Computed values

1T-tin diselenide in P-3m1, trigonal, 2D slab, 2L
functional: r2SCAN+D3(BJ)
average nearest-neighbor distance ⟨d_NN⟩: 2.712 Å
thickness between the outermost atoms: 9.386 Å
mean interlayer d-spacing: 6.233 Å

trigonal In3NP2 in P3m1, trigonal
functional: r²SCAN
a: 3.964 Å
unit cell dimension c: 9.779 Å
density: 5.245 g/cm^3
average nearest-neighbor distance ⟨d_NN⟩: 2.362 Å
minimum distance between any two atoms: 2.170 Å

trigonal SiGe in P3m1, trigonal
functional: r2SCAN+SOC
remark: doubtful: it includes the strain energy of another functional's geometry
heat of formation: 0.02 eV atom⁻¹

trigonal WCrAl10 in P312, trigonal, Ge_Al defect (site 2 of 5), 1-in-30 replacement
functional: PBEsol
density of states within about 0.4 eV of the Fermi energy: 0.261 states/eV per atom

monoclinic Sn2Ge2S3Te in Pm, monoclinic
functional: rSCAN
remark: doubtful
CBM effective mass: 0.24 m_e

rhombohedral ZnSiN2 (zinc silicon nitride) in R3m, rhombohedral, (11-20)-oriented surface, 4.6 Å thick layer
functional: optB88-vdW
calculated VBM–CBM gap: 1.02 eV

germanium-I
functional: PET-OMAD-S (machine-learned potential)
bulk modulus K: 64 GPa
expt.: bulk modulus = 77 GPa (diamond cubic)

hexagonal Ni2Al5 in P63/mmc, hexagonal, Ag_Ni defect (9-fold site), 1-in-8 replacement
functional: r²SCAN
ΔE_sub: 2.71 eV

hexagonal Mn9InGa2 in P-62m, hexagonal
functional: PET-OMat-S (machine-learned potential)
G_Hill: 76.01 GPa
E_Hill: 167.5 GPa
Γ-point frequency of the computational cell's topmost phonon branch: 270.2 cm-1
mixing energy relative to Mn3Ga and Mn3In in the P-6m2 structure: 19.80 meV atom⁻¹
VRH Poisson's ratio: 0.102
longitudinal sound speed in the polycrystalline material: 4.582 km s⁻¹

CoZn4O5 in Immm
functional: MACE-MPA-0 (machine-learned potential)
bulk modulus K: 169 GPa

orthorhombic YScIn2N4 in Pmm2, orthorhombic
functional: PBE
heat of formation: -0.73 eV atom⁻¹

orthorhombic MgGeP2 (magnesium germanium phosphide) in Pna21, orthorhombic, (010)-oriented surface, 16.3 Å thick layer
functional: r2SCAN+rVV10
ionization energy: 5.67 eV

(100)-oriented tetragonal MoGeSi surface in I4mm, tetragonal, 8.1 Å thick layer
functional: PBEsol
surface energy σ: 2.55 J/m^2

(110)-oriented 3C-silicon carbide surface in F-43m, cubic, 9.3-Å-thick slab passivated with hydrogen
functional: SevenNet-0 (machine-learned potential)
surface energy referenced to the bulk and molecular H2: -0.216 J/m^2

rhombohedral GeSb2Se2Te2 in R3m, rhombohedral, 2D slab, number of layers: 1
functional: LDA
remark: doubtful
electron affinity (EA): 4.20 eV

triclinic CsSb2S4 in P-1, triclinic, neutral V_Cs defect, supercell size: 28 atoms
functional: PBE
total spin magnetic moment of the cell: 0.999 μ_B
maximum atom-resolved spin moment: 0.271 μ_B

(110)-oriented cubic AuAgIn surface in F-43m, cubic, 11.3 Å thick layer
functional: PBEsol
surface energy σ: 0.79 J/m^2

monoclinic YNbO4 (yttrium niobate) in P2/c, monoclinic, (001)-oriented surface, 10.5 Å thick layer
functional: PBE0@PBE
calculated E_g^dir: 6.336 eV
expt.: bulk YNbO4 (monoclinic fergusonite, C2/c): band gap = 4.56 eV (powder, 300 K, diffuse reflectance)

monoclinic Hf2ZrTiO8 in Pm, monoclinic, neutral Ti_Hf defect (site 2 of 2), supercell size: 24 atoms
functional: HSE06
calculated largest eigenvalue gap in the neighborhood of the Fermi level: 4.504 eV
calculated highest occupied to lowest unoccupied eigenvalue gap: 4.504 eV

LaYO3 in P-3m1, (11-20) surface, 3.8 Å film
functional: r²SCAN
electron affinity (EA): 1.23 eV

monoclinic Ta2Mo8Ge3Si3 in C2, monoclinic
functional: r2SCAN+rVV10
remark: doubtful: it includes the strain energy of another functional's geometry
heat of formation: -0.27 eV atom⁻¹

monoclinic LaTi3Si4 in Pm, monoclinic, neutral V_Si defect (site 3 of 4), supercell size: 32 atoms
functional: r²SCAN
density of states within about 0.4 eV of the Fermi energy: 0.656 states/eV per atom

Sr2ZnTeO6 in Fm-3m
functional: revPBE
CBM effective mass: 0.25 m_e

HfTiSe2Te2 in P3m1, neutral Hf-on-Ti antisite, 24-atom cell
functional: PBE+D3(BJ)
density of states within about 0.4 eV of the Fermi energy: 0.325 states/eV per atom